compound & space group & system & functional & mean atomic volume [Å³ per atom] & expt. \\
\hline
ZnSiO$_3$ (zinc metasilicate) & C2/m, No. 12 & +3% uniaxial strain along [010] & PBE & 10.0 & unstrained ZnSiO3 (C2/c): volume = 11.05 Å³/atom (diffraction) \\
TiS$_2$ (titanium disulfide) & P-3m1, No. 164 & +3% biaxial strain in the (0001) plane & PBE+D3(BJ) & 18.8 & unstrained TiS2 (P-3m1): volume = 18.96 Å³/atom (diffraction) \\
ScAg$_2$Mg & Fm-3m, No. 225 & -1.2% biaxial strain in the (110) plane & PET-OMAD-S (machine-learned potential) & 18.1 & - \\
In$_3$GaSb$_4$ & Cm, No. 8 & -1% biaxial strain in the (001) plane & MACE-MPA-0 (machine-learned potential) & 34.1 & - \\
CuAu-ordered Ga$_2$PAs & - & +1% biaxial strain in the (100) plane & GFN1-xTB (tight binding) & 23.5 & - \\
NaLaZr$_2$O$_6$ & Imm2, No. 44 & - & r²SCAN & 13.5 & - \\
Rh$_2$P (dirhodium phosphide) & Pnma, No. 62 & - & PBEsol & 13.0 & Rh2P (Fm-3m): volume = 13.90 Å³/atom (diffraction) \\
MgZnO2 & P3m1 & - & MACE-MPA-0 (machine-learned potential) & 12.3 & - \\
Ta$_2$Al$_3$C$_4$ & P6$_3$/mmc, No. 194 & - & PET-OMAD-S (machine-learned potential) & 11.0 & - \\
InGa$_5$Al$_2$Se$_8$ & P3m1, No. 156 & -1.5% biaxial strain in the (0001) plane & PBE+D3(BJ) & 24.6 & - \\
Na$_3$TlF$_6$ & Fm-3m, No. 225 & - & SevenNet-0 (machine-learned potential) & 16.7 & - \\
In$_2$AuCl$_3$ & P-3m1, No. 164 & - & PBEsol & 26.3 & - \\
TiW$_3$CN$_3$ & P3m1, No. 156 & - & PBE & 10.3 & - \\
Pb2ZrNbO6 & R3m & - & MACE-MPA-0 (machine-learned potential) & 14.8 & - \\
Heusler LaAg$_2$In & - & - & SCAN & 23.1 & volume = 22.90 Å³/atom (diffraction) \\
Pb$_2$BiNbO$_6$ & P4/mmm, No. 123 & - & PET-OMat-S (machine-learned potential) & 15.8 & - \\